We ran PET-OMAD-S (machine-learned potential) on B4AsSb3 [Amm2] (remark: without LO-TO splitting) and found that its top zone-centre optical mode is 659 1/cm.
When SnZrSe4 [C2/m, no. 12] (+2% uniaxial strain along [001], other dimensions held) is calculated with DFT (LDA), the mean density of states in a window of roughly ±0.2 eV centred on E_F is 0.298 states/eV per atom, the strain-induced change in total energy is 2.757 meV atom⁻¹ and the axial stress under uniaxial loading (tensile positive) is 1.719 GPa.
We ran revTPSS on BaMn2Sb2 [I4/mmm] and found that its largest on-site spin moment is 3.693 μB. Experiment gives it an ordered moment of 3.83 μB (tetragonal ThCr2Si2-type, single crystal, for Mn, 6 K, single-crystal neutron diffraction).
We ran DFT-PBE on CuPt-type In0.5Al0.5P (+1.5% uniaxial strain along [11-20]) and found that its strain-induced change in total energy is 1.613 meV atom⁻¹ and its axial stress under uniaxial loading (tensile positive) is 1.464 GPa.
We ran DFT (r2SCAN) on Mn2Fe2O7 [Fdd2, no. 43] and found that its total magnetic moment per atom is 0.00 μB per atom.
We ran MACE-MPA-0 (machine-learned potential) on Ir3W [Pm-3m, no. 221] and found that its mean atomic volume is 14.7 Å³/atom. In experiments on Ir3W (P63/mmc), the volume is 14.35 Å³/atom (diffraction).
When Bi2O2Te [I4/mmm, no. 139] is calculated with DFT (r2SCAN) (remark: doubtful: the gap is so narrow that the bands may be crossed or inverted), the calculated VBM–CBM gap is 0.14 eV.
We ran optB88-vdW on BaMnO3 [R3m] (+1.5% biaxial strain in the (0001) plane) (remark: doubtful) and found that its directional harmonic mean hole mass ⟨1/m_h*⟩⁻¹ is 3.431 m₀.
When Ti2CdSiO6 [P-3m1, no. 164] is calculated with PET-OMat-S (machine-learned potential), the mean atomic volume is 11.7 Å³/atom.
We ran DFT-PBE on a sheet of ordered W0.5Mo0.5Se2 and found that its valence band maximum below the vacuum level is 5.24 eV.
When CsP2BiSe6 [P21, no. 4] is calculated with DFT-PBE, the density is 4.544 g/cc, the ⟨d_NN⟩ is 2.415 Å, the lattice parameter a is 7.224 Å, the b lattice parameter is 7.848 Å, the cell parameter along the c axis is 11.37 Å and the lattice parameter β (conventional cell) is 95.80 °.
We ran PW91 on NiRhAl2 [P4/mmm] and found that its calculated VBM–CBM gap is 0.00 eV.